(110) Cu1 Ga1 Te4 Zn2 surface in I4̄2m / r²SCAN+rVV10 / electron affinity χ from a semilocal functional 3.83 eV / semilocal ionization energy 5.00 eV
orthorhombic perovskite gadolinium orthogallate, Cu in an interstitial position / r2SCAN meta-GGA (remark: with the framework broken) / interstitial copper binding energy -5.73 eV
(103) Ge2 Th1 W1 surface in Pnma / r²SCAN+rVV10 / E_surf 1.44 J/m²
(001) Fe1 Ge1 Mn2 N1 surface in P4/mmm / r2SCAN meta-GGA (remark: perhaps lowered by a distortion) / E_surf 1.32 J/m²
Ag16Mg7HgGe8O32 in I-4 / r2SCAN meta-GGA / average volume per atom 13.9 Å^3/atom
O9 P3 Sb1 in Cc / HSE06 hybrid DFT / calculated minimum direct energy gap 6.12 eV / calculated band-gap energy (incl. SOC) 5.98 eV / calculated density 3.01 g cm⁻³ / energy above the convex hull of competing phases -10 meV/atom
Zn27O26S in F-43m / HSE06 hybrid DFT / net magnetization 0.00 Bohr magnetons per atom
In1 S3 Sc1 in C2/m / TASK / calculated TASK band gap indirectness (E_dir − Eg) 0.30 eV
Ca2 Mn1 Nd2 Ni1 O8 in Cmme / r2SCAN meta-GGA / average volume per atom 12.3 Å^3/atom
Mn (manganese) in I4̄3m / r2SCAN meta-GGA / average volume per atom 14.3 Å^3/atom; vs measured: volume = 12.20 Å³/atom (diffraction)
(111) N11 Si6 Sm3 surface in P4bm / r2SCAN meta-GGA / E_surf 1.91 J/m²
Mo4 N3 in Imm2, Os in dilute solid solution / r2SCAN meta-GGA / solution enthalpy ΔH_sol of osmium 1.62 eV / osmium solution energy E_sol at saturation 1.69 eV / ΔV_rel(Os) -0.1 Å^3